Simulation summary

trigonal Hg₂SSe (P3m1, #156), +1% [0001] uniaxial strain
functional: GGA-PBEsol
lowest ω_opt(Γ) (< 0 if imaginary): 21.64 1/cm

sphalerite-type CdTe
functional: PET-OMAD-S+D3(BJ) (machine-learned potential)
mean atomic volume: 33 Å³/atom
measured: volume = 34.01 Å³/atom (diffraction)

MgCdZn2O4 (P3m1), +2.25% biaxial strain in the (0001) plane
functional: GGA-PBE
ΔE vs. the undeformed cell: 6.423 meV atom⁻¹
average in-plane normal stress (+ tensile, − compressive): 3.422 GPa

trigonal TaMoSe₃Te (P3m1, #156)
functional: rev-vdW-DF2
mean atomic volume: 22 Å³/atom

GeBiSbTe₄, two-dimensional (2D) nanosheet, strained +1% along both in-plane axes
functional: PBE0@PBE
remark: doubtful
CBM depth below vacuum: 4.0 eV

trigonal ZrSiC₂ (P3m1, #156)
functional: GGA-PBE
calculated E_g (direct): 0.478 eV

trigonal W₃MoS₂Se₆ (P3m1, #156)
functional: GFN1-xTB (tight binding)
calculated E_g (direct): 0.461 eV

tetragonal HfZrN₂ (P4/mmm, #123), -1% biaxial strain parallel to (001)
functional: GGA-PBEsol
unit-cell parameter a: 3.167 Å
cell parameter along the c axis: 4.539 Å
crystal density: 10.86 g/cm3
average nearest-neighbour interatomic distance: 2.239 Å
shortest bond length from Hf to its first coordination sphere: 2.239 Å
longest Hf bond length in the first coordination shell: 2.269 Å